Computed values

Crystal	Space group	System	experimental value	Functional	Remark	Result
HfMoP2	Imm2	-2.4% uniaxial strain along [001]	-	PBE	-	mean Fermi speed 3.102 10⁵ m/s; strain energy 5.773 meV atom⁻¹; axial stress under uniaxial loading (tensile positive) -4.761 GPa
dicopper oxide	Fm-3m	-	-	PBE+D4	doubtful: the cell is unstable against strain in DFT	elastic modulus C11 158.8 GPa; elastic modulus C12 114.0 GPa; elastic modulus C44 -25.30 GPa
LuHf	P-6m2	-	-	MS2	-	N(E) within ~0.2 eV of E_F 1.177 states/eV per atom; mean Fermi speed 2.953 10⁵ m/s
Li2Na3F5	R-3m	-	-	TPSS	-	theoretical direct band gap 7.254 eV
SnTiBa2O6	P4/mmm	(110) plane strained biaxially by +1%	-	PBEsol	-	theoretical direct band gap 2.829 eV
GaScO3	R3c	using the ScAlO3 cell parameters	-	PBE	-	mean nearest-neighbour (NN) spacing 1.931 angstrom; average Ga-site bond length (6 nearest neighbors) 1.978 angstrom
TaNbSe8	P422	-	-	PBEsol	-	elastic modulus C33 133.7 GPa; elastic modulus C44 25.21 GPa
SiSn	Pm	-	-	LDA	doubtful	N(E) within ~0.2 eV of E_F 0.044 states/eV per atom
TiHfPb2O6	P4/mmm	initial structure: P4/mmm	-	PBE	-	formation energy per atom -2.4 eV atom⁻¹
γ-InSe	R3m	-	smallest direct gap = 1.35 eV (rhombohedral)	HSE06	-	theoretical direct band gap 1.007 eV
rock-salt ZnS	Fm-3m	-	ZnS (sphalerite, F-43m): band gap = 3.7 eV (0 K)	PBEsol	-	theoretical band gap E_g 0.0 eV
SnVAs2Cl2	P2/m	under 1 GPa	-	LDA	-	N(E) within ~0.2 eV of E_F 0.570 states/eV per atom; degree of spin polarisation around E_F 28.31 %; largest local spin magnetic moment μ_spin 0.466 Bohr magnetons
Co8NbTaTi2	R3m	-	-	PBEsol	-	average volume per atom 12 Å³ per atom
SnGe3	R3m	(0001) plane strained biaxially by -0.5%	-	PBEsol	-	theoretical band gap E_g 0.0 eV
rutile hafnium dioxide	-	-	HfO2 (phase not stated): density = 10.01 g/cm³	PBEsol	-	calculated density 9.335 g/cm³; mean nearest-neighbour (NN) spacing 2.084 angstrom; lattice parameter c 3.210 angstrom
Al2Ga3InP6	P3m1	-	-	GW (G0W0@PBE)	-	theoretical direct band gap 2.065 eV
PbCdS2	Cm	at 0.5 GPa	-	B3PW91	-	theoretical direct band gap 2.274 eV
AlScYN3	P3m1	(0001) plane strained biaxially by +1.5%	-	PBE	without LO-TO splitting	top zone-centre optical mode 632 cm⁻¹
BCT-zinc(II) oxide	-	-	ZnO (wurtzite, P63mc): band gap = 3.35 eV (300 K, direct)	PBE0@PBE	-	theoretical direct band gap 3.226 eV
Cs3FBr2	P-6m2	-	-	PBE	-	conduction-band effective mass 0.42 mₑ
Ga2AlN3	P3m1	-1.5% uniaxial strain along [11-20]	-	PW91	-	average volume per atom 11 Å³ per atom
CoCaSi2O6 pyroxene	-	uniaxially strained by +2% along [010]	unstrained CoCaSi2O6 (C2/c): volume = 11.09 Å³/atom (diffraction)	MACE-MPA-0 (machine-learned potential)	-	average volume per atom 12 Å³ per atom
TiCa2SiO6	Fm-3m	(001) plane strained biaxially by +4.5%	-	LDA	-	conduction-band effective mass 1.08 mₑ
cotunnite-type zirconium oxide	Pnma	-	ZrO2 (phase not stated): band gap = 6.0 eV (298 K)	r²SCAN	-	theoretical band gap E_g 3.4 eV
sodium tetrabromogallate	Cmcm	-	-	r²SCAN	doubtful: it includes the strain energy of another functional's geometry	formation energy per atom -1.4 eV atom⁻¹
In2SeS	P-6m2	-	-	PET-OMat-S+D3(BJ) (machine-learned potential)	-	G_Hill 16.10 GPa; Hill Young's modulus E_H 41.20 GPa; elastic modulus C11 70.94 GPa; elastic modulus C12 27.01 GPa; elastic modulus C13 13.80 GPa; elastic modulus C33 42.42 GPa
L12 Fe3Pd	Pm-3m	-	-	WC	-	N(E) within ~0.2 eV of E_F 1.114 states/eV per atom; mean Fermi speed 3.155 10⁵ m/s; degree of spin polarisation around E_F -63.76 %; largest local spin magnetic moment μ_spin 2.680 Bohr magnetons
Al3Cu3AgPt5	P2/m	(100) plane strained biaxially by -1%	-	PBEsol	-	theoretical band gap E_g 0.0 eV
RuNb3CN2	I4mm	-	-	LAK	doubtful: it includes the strain energy of another functional's geometry	formation energy per atom -0.5 eV atom⁻¹
Cs2TlFeF6	Fm-3m	+3.38% shear strain between [110] and [001]	-	LDA	-	largest local spin magnetic moment μ_spin 4.078 Bohr magnetons; strain energy 0.686 meV atom⁻¹; shearing stress (τ) 0.364 GPa
lithium metaaluminate	P41212	(001) plane strained biaxially by -1.6%	unstrained LiAlO2 (P41212): volume = 10.52 Å³/atom (diffraction)	PBE	-	average volume per atom 11 Å³ per atom
SnRuSr2O6	C2/m	shear strain of +1.5% between the [010] and [001] directions	-	PBEsol	-	theoretical band gap E_g 0.0 eV